Calculated properties

Crystal & Space group & System & expt. & Functional & Remark & Result \\
\hline
hexagonal Mg$_6$AgGa$_2$ & P$\bar{6}$2m, No. 189 & - & - & SevenNet-l3i5 (machine-learned potential) & - & softest optical mode frequency at q = 0 (negative if unstable) 52.98 cm-1 \\
tetragonal SrFeSn$_3$ & I4mm, No. 107 & - & - & PET-OMat-S (machine-learned potential) & - & formation energy from the elements -0.25 eV per atom \\
rhombohedral Sc$_3$S$_2$ & R$\bar{3}$m, No. 166 & ε$_{biax}$ = -3% in the (10$\bar{1}$0) plane & - & PET-OMAD-S (machine-learned potential) & - & atomic volume 18.2 Å3/atom \\
MnGa2Al6 & P-62m & - & - & SCAN & doubtful & electronic density of states near the Fermi level (within about 0.2 eV) 0.313 states/eV per atom \\
tetragonal HoBi$_2$O$_4$Cl & P4/mmm, No. 123 & - & volume = 16.46 Å³/atom (diffraction) & HSE & - & atomic volume 16.7 Å3/atom \\
tetragonal Cs$_2$NaNbOF$_5$ & I4mm, No. 107 & [110] axis strained uniaxially by +1% & - & r²SCAN & - & mean ε$_{trans}$ -0.297 % \\
cubic LuCo & Pm$\bar{3}$m, No. 221 & - & - & PET-OMat-S (machine-learned potential) & - & atomic volume 17.3 Å3/atom \\
monoclinic C$_6$H$_7$N$_3$O$_3$ & P2$_1$/c, No. 14 & (001) biaxial strain, ε$_∥$ = +1.6%, ε$_⊥$ = 0 & - & N12 & - & theoretical energy gap 3.17 eV \\
trigonal ordered In$_{0.5}$Al$_{0.5}$As & P3m1, No. 156 & ε$_{biax}$ = -2% in the (11$\bar{2}$0) plane & - & HSE & - & a 4.105 Å; lattice constant c 6.702 Å; mass per unit volume 4.868 g/cm^3; average distance from each atom to its closest neighbor 2.476 Å; shortest center-to-vertex distance in the As coordination polyhedron 2.428 Å; longest As–neighbour distance in the first coordination sphere 2.610 Å \\
Ag2GeSSe2 & Cmc21 & -2.4% biaxial strain in the (001) plane & - & HSE & - & theoretical lowest direct band-gap energy E$_{dir}$ 1.298 eV; strain energy per atom 7.185 meV atom⁻¹; mean in-plane stress σ$_∥$ (positive = tensile) -1.945 GPa \\
orthorhombic Nb$_3$Mo$_{13}$ & Amm2, No. 38 & - & - & GGA-PBEsol & - & atomic volume 15.7 Å3/atom \\
tetragonal Cr$_3$Pt$_4$Cu & P4/mmm, No. 123 & - & - & LDA & not the ground state; doubtful: it includes the strain energy of another functional's geometry & formation energy from the elements -0.16 eV per atom \\
trigonal HfNbTe$_4$ & P$\bar{3}$m1, No. 164 & - & - & LDA & doubtful: it includes the strain energy of another functional's geometry & formation energy from the elements -0.59 eV per atom \\
tetragonal Cs$_2$AgSnBr$_5$Cl & I4mm, No. 107 & - & - & OFR2 & - & electronic density of states near the Fermi level (within about 0.2 eV) 0.135 states/eV per atom \\
trigonal Cu$_2$GaAlO$_4$ & P$\bar{3}$m1, No. 164 & ε$_{biax}$ = +1.6% in the (0001) plane & - & optB88-vdW & - & electron band mass 0.53 mₑ \\
hexagonal UNi$_6$Ge$_6$ & P6/mmm, No. 191 & - & - & HSE & doubtful & atomic volume 13.8 Å3/atom \\
monoclinic CoTi$_2$Te$_4$ & C2/m, No. 12 & - & - & optB88-vdW & - & electronic density of states near the Fermi level (within about 0.2 eV) 0.731 states/eV per atom \\
B2 CoGa & Pm-3m & -0.75% biaxial strain in the (111) plane & unstrained CoGa (Pm-3m): volume = 11.92 Å³/atom (diffraction) & OFR2 & - & atomic volume 11.2 Å3/atom \\
orthorhombic TaS$_2$ & Fmm2, No. 42 & fixed CrS$_2$ cell & - & GGA-PBEsol & - & theoretical energy gap 0.00 eV \\
MgNbCu2 & Fm-3m & - & - & AM05 & - & formation energy from the elements 0.11 eV per atom \\
orthorhombic Al$_5$GaP$_5$As & Pmm2, No. 25 & - & - & SevenNet-l3i5 (machine-learned potential) & - & bulk elastic modulus 82 GPa \\
orthorhombic LuWO$_4$ & Cmmm, No. 65 & - & - & GGA-PBEsol & - & elastic Debye temperature θ$_D$ 409.2 K \\
orthorhombic Cd$_2$SnCuO$_4$ & Imm2, No. 44 & - & - & r2SCAN+rVV10 & - & electronic density of states near the Fermi level (within about 0.2 eV) 0.259 states/eV per atom \\
rhombohedral Cu$_2$S$_3$ & R$\bar{3}$m, No. 166 & - & - & PBEsol+DMFT & - & largest paramagnetic-state d-shell local moment at long times 0.025 Bohr magnetons; maximum instantaneous local moment of a d shell 0.558 Bohr magnetons; quasiparticle mass enhancement 1/Z 1.017 \\